Calculated properties

Compound, Symmetry, Case, Functional, Remark, Result, lab value
PtSSe, "P2_1/m, #11", "sheet, 3-layer stack", PBE+rVV10L, -, ionization potential (IP) 5.02 eV, -
BiSb3Se3Te3, Cm, -, LAK, doubtful: it includes the strain energy of another functional's geometry, ΔHf -0.12 eV per atom, -
GaIn3Br3, "Pm-3m, #221", "Sn replacing Ga (SnGa), 1 out of 4", DFT-LDA, doubtful, density of states within about 0.4 eV of the Fermi energy 0.261 states/eV per atom, -
HfSnGeSiO8, Imm2, -, GGA-PBEsol, -, static relative permittivity 31.6, -
InHf3N4, "Pm-3m, #221", "Zr replacing Hf (ZrHf), 1 out of 24", GGA-PBE, doubtful, density of states within about 0.4 eV of the Fermi energy 0.346 states/eV per atom, -
PbSnSi4Ge6, "Cm, #8", -, GGA-PBE, doubtful: it includes the strain energy of another functional's geometry, ΔHf 0.12 eV per atom, -
BiRh2, "Fm-3m, #225", -, GGA-PBEsol, -, density of states within about 0.4 eV of the Fermi energy 0.498 states/eV per atom, -
Mo2WS2Se4, "Cm, #8", "sheet, 1-layer", PBE+D3(BJ), -, calculated VBM–CBM gap 1.62 eV, -
PdCoGeSi, "P2_1, #4", -, MACE-MPA-0 (machine-learned potential), -, volume 13.5 Å3/atom, -
Ga4Te2SeS, P3m1, "Ge substituting for Ga (site 1 of 4), 1 in 16", PBEsol+D3(BJ), doubtful: it includes the strain energy of another functional's geometry, energy of substitution 1.31 eV, -
cubic Ca2Si, -, "(111) slab, t_film = 8.3 Å", HSE06@PBE, -, ionization potential (IP) 3.08 eV, -
Si2C, "Fd-3m, #227", "(001) slab, t_film = 4.0 Å", r2SCAN meta-GGA, -, calculated VBM–CBM gap 0.00 eV, -
LiAsSe2, C2/m, "(110) surface, 16.2 Å film", HSE06@PBE, "doubtful: the cells may differ in a second way, such as a distortion that only some of them made, so their differences needn't come from the stated change", calculated VBM–CBM gap 0.68 eV, bulk LiAsSe2 (Cc): band gap = 1.06 eV (powder)
TiSrO3, "P4/mmm, #123", "N replacing O (NO) (site 2 of 2), +1.5% biaxial strain in the (001) plane, 1/18 doping", r2SCAN meta-GGA, -, total spin moment ms of the cell 1 Bohr magnetons; maximum spin magnetic moment on a single atom 0.574 Bohr magnetons, -
VAgK2S4, "Fddd, #70", -, r2SCAN meta-GGA, -, lattice parameter along the a axis 5.791 Å; lattice parameter b 13.02 Å; unit-cell parameter c 22.29 Å; density 2.888 g cm⁻³; mean nearest-neighbour (NN) spacing 2.490 Å; V–neighbour distance averaged over the 4 closest atoms 2.171 Å, "a = 5.807, b = 12.939, c = 22.296 Å (diffraction, on the paper's own axes)"
GeBiSbSe4, "R3m, #160", -, rev-vdW-DF2, -, electron effective mass 0.17 m₀, -
PdSeO3, "P2_1/m, #11", "sheet, 1-layer", rev-vdW-DF2, -, ΔHf -0.65 eV per atom, -
Re7B3, "P6_3mc, #186", "neutral vacancy on the B sublattice (VB), boron-rich, 40 atoms/cell", r2SCAN meta-GGA, doubtful: it includes the strain energy of another functional's geometry, E_f 1.11 eV, -
GaAlLa2O6, "R-3, #148", -, DFT-LDA, doubtful: it includes the strain energy of another functional's geometry, formation energy referenced to the R-3c phases of LaGaO3 and LaAlO3 3.779 meV per atom, -
Cd2BaSb2, "P-3m1, #164", "(11-20) slab, t_film = 9.7 Å", PBE+D4, doubtful: it includes the strain energy of another functional's geometry, surface formation energy 0.55 J/m2, -
Ga2Al2PAs3, P-4m2, "N substituting for P, 1 in 4", HSE06@PBE, -, calculated widest gap in the density of states around EF 1.160 eV; calculated E_gap (HOMO-LUMO) 1.160 eV, -
NiFeSi4, "R-3m, #166", "Cu replacing Fe (CuFe), 1 out of 4", GGA-PBE, -, lattice parameter along the a axis 3.829 Å; unit-cell parameter c 18.78 Å; mean dopant–neighbour distance over the 8 closest atoms 2.405 Å; ΔV_atom/V_atom 1.271 %, -
NbTaC, "P3m1, #156", -, GGA-PBE, -, lattice parameter along the a axis 3.128 Å; unit-cell parameter c 4.972 Å; density 11.27 g cm⁻³; mean nearest-neighbour (NN) spacing 2.195 Å; minimum distance between any two atoms 2.194 Å, -
Hf2SeS3, -, sheet, GGA-PBEsol, -, ionization potential (IP) 6.13 eV, -